Calculated properties

yttrium orthotantalate (I-4m2) was studied in WC (remark: doubtful: it includes the strain energy of another functional's geometry), where its E_f equals -3.25 eV/atom. In experiments on YTaO4 (M' monoclinic, P2/c), the formation enthalpy is -2067 kJ/mol (powder, 298 K, oxide melt solution calorimetry with literature oxide enthalpies). Within GGA-PBE, NiPdCoMn (Pmm2) (-2% biaxial strain in the (001) plane) is found to have a net magnetic moment μ of 1.58 μ_B/atom. Within HSE06@PBE, ideal beta-cristobalite germanium(IV) oxide (Fd-3m) is found to have a calculated electronic band gap of 4.74 eV. In experiments on GeO2 (amorphous), the optical gap is 5.63 eV. Within GGA-PBEsol, NbLiS2 (P-3m1) is found to have a density of states within about 0.4 eV of the Fermi energy of 0.330 states/eV per atom and an energy relative to the P63/mmc ordering of 287.3 meV atom⁻¹. D022 Pd3Ta was studied in GGA-PBE, where its volume equals 15.5 A^3/atom. When it is measured, the volume is 15.01 Å³/atom (diffraction). A two-dimensional structure of VWZr2Se8 was studied in GGA-PBEsol, where its net magnetic moment μ equals 0.10 μ_B/atom. Hg4SSe2Te (Cm) was studied in GGA-PBEsol, where its E_f equals -0.10 eV/atom. GaIn3Se4 (I422) was studied in GGA-PBEsol, where its ρ equals 5.973 g/cm3, its average nearest-neighbour interatomic distance equals 2.791 angstrom, its unit-cell parameter a equals 7.788 angstrom, its unit-cell edge length c equals 6.692 angstrom and its average nearest-neighbor distance at the 2-coordinate Se site equals 2.619 angstrom. Within GGA-PBE, Pd9Cr2Hf (I4/mmm) is found to have a net magnetic moment μ of 0.00 μ_B/atom. Within r²SCAN, hcp elemental tantalum is found to have a ρ of 16.20 g/cm3, an average nearest-neighbour interatomic distance of 2.894 angstrom, a unit-cell parameter a of 2.894 angstrom, a unit-cell edge length c of 5.115 angstrom and an average nearest-neighbor distance at the 12-coordinate Ta site of 2.974 angstrom. Experimentally, Ta (Im-3m) has a density of 16.654 g/cm³ (at STP). Within MACE-MPA-0+D3(BJ) (machine-learned potential), SnZn2GeO6 (R3) is found to have a c44 of 81.29 GPa. Within GGA-PBE, WCrO4 (Immm) (+1.5% shear strain between [001] and [010]) is found to have an average nearest-neighbour interatomic distance of 1.957 angstrom, a shortest bond length from O to its first coordination sphere of 1.930 angstrom and a d_max from O to its first coordination shell of 2.020 angstrom. Mn2Se3 (R-3) was studied in GGA-PBEsol, where its density of states within about 0.2 eV of the Fermi energy equals 0.628 states/eV per atom and its maximum site-projected spin moment equals 2.521 Bohr magnetons. Ni6PtPd (Pmm2) (spins ferromagnetic) was studied in GGA-PBEsol, where its net magnetic moment μ equals 0.58 μ_B/atom. Within PBE0, lanthanum yttriate (P-3m1) is found to have a calculated minimum direct band gap of 6.040 eV. GaInSb2 (P3m1) (-1% uniaxial strain along [1-100]) was studied in GGA-PBE, where its mean strain normal to the load axis equals 0.243 %. AgPdSi2 (Cmcm) was studied in PET-OMat-S (machine-learned potential), where its volume equals 16.6 A^3/atom. wurtzite cadmium(II) telluride (P6_3mc) was studied in Stillinger-Weber (force field), where its polycrystalline shear modulus in the Voigt-Reuss-Hill approximation equals 19.94 GPa, its modulus of elasticity (Hill average) equals 51.75 GPa, its c11 equals 70.56 GPa, its c12 equals 30.33 GPa, its c13 equals 26.96 GPa and its c33 equals 73.84 GPa. When CdTe (F-43m) is measured, the shear modulus is 14.2 GPa and the Young's modulus is 37.3 GPa. iridium(IV) selenide (P-3m1) was studied in LDA, where its DOS at EF equals 0.575 states/eV per atom and its Fermi-surface average of vF equals 4.660 10⁵ m/s. A two-dimensional structure of HgSnSe2 was studied in LDA (remark: doubtful), where its CBM depth below vacuum equals 4.32 eV. Within WC, a two-dimensional structure of SnTiSe4 (remark: doubtful) is found to have a density of states within about 0.2 eV of the Fermi energy of 0.216 states/eV per atom. CdZnSe2 (P-4m2) was studied in r2SCAN+D3(BJ)-ATM, where its compression modulus equals 60 GPa. Within revPBE, In4GaAlN6 (Cm) (+2% uniaxial strain along [001], other dimensions held) is found to have a calculated minimum direct band gap of 0.225 eV. Within PET-OMat-S (machine-learned potential), Hg2Zn2S3Te (P3m1) is found to have a volume of 25.5 A^3/atom.